{"formula": "rocksaline MgWN2", "case": "biaxial ε_∥ = +2%, (0001) plane", "xc": "DFT (LDA)", "direction-averaged hole mass m_h (harmonic mean) [m_e]": 0.348}
{"formula": "La4Al3", "sg": "R-3", "xc": "DFT-HSE06", "E_form [eV per atom]": -0.34}
{"formula": "tetrataenite (FeNi)", "xc": "DFT (LDA)", "net magnetic moment μ [μ_B/atom]": 1.56, "experimental value": "Fe0.5Ni0.5 (alloy, Fm-3m): saturation moment per atom 1.65 μB (magnetisation)"}
{"formula": "Li2NiBr5", "sg": "Cm", "xc": "DFT-r2SCAN", "highest spin moment of any atom [Bohr magnetons]": 0.726}
{"formula": "Mg2Hg3SeSTe3", "sg": "C2221", "xc": "GW (G₀W₀@r²SCAN)", "calculated E_g [eV]": 0.98}
{"formula": "HfTiVS6", "sg": "P3m1", "xc": "vdW-DF-C09", "net magnetic moment μ [μ_B/atom]": 0.11}
{"formula": "GdAgSe2", "sg": "I41md", "case": "external pressure of 6 GPa", "xc": "DFT-PBEsol", "highest spin moment of any atom [Bohr magnetons]": 6.730}
{"formula": "α-PbO2-type GeO2", "case": "biaxial ε_∥ = -2%, (010) plane", "xc": "DFT-HSE06", "calculated E_g [eV]": 4.39, "experimental value": "unstrained GeO2 (rutile, P42/mnm): band gap 4.68 eV (10 K, optical absorption)"}
{"formula": "AuInSb", "sg": "I4mm", "xc": "DFT (LDA)", "density of states N(E) averaged over approximately E_F ± 0.2 eV [states/eV per atom]": 0.465, "average Fermi velocity [10⁵ m/s]": 8.020}
{"formula": "Cs6BiSbS6", "sg": "R3m", "xc": "DFT-HSE06", "conduction-band effective mass [m_e]": 0.79}
{"formula": "CdBe4S3Te2", "sg": "Imm2", "xc": "DFT-PBEsol", "direction-averaged hole mass m_h (harmonic mean) [m_e]": 0.433}
{"formula": "Si2C3", "sg": "Imma", "case": "biaxial ε_∥ = +0.8%, (010) plane", "xc": "rVV10", "mean atomic volume [Å³ per atom]": 11.6}
{"formula": "Ta2Re4W", "sg": "C2/m", "xc": "optB86b-vdW", "calculated E_g [eV]": 0.00}
{"formula": "ThSnTe3", "sg": "P21/m", "xc": "MACE-MPA-0 (machine-learned potential)", "min. optical phonon freq. at Γ (imag. as negative) [1/cm]": 36.62}
{"formula": "BaSrZr2O6", "sg": "Imm2", "case": "+1% [100] uniaxial strain", "xc": "DFT-PBEsol", "strain energy [meV per atom]": 0.892, "uniaxial stress σ (positive in tension) [GPa]": 2.212}
{"formula": "MgCd3SSe3", "sg": "P3m1", "xc": "DFT-PBEsol", "C13 [GPa]": 38.22, "C33 [GPa]": 81.78, "C44 [GPa]": 13.04, "Poisson's ratio (Hill)": 0.369, "polycrystalline longitudinal sound velocity [km/s]": 3.866, "aggregate shear-wave velocity V_S [km/s]": 1.764}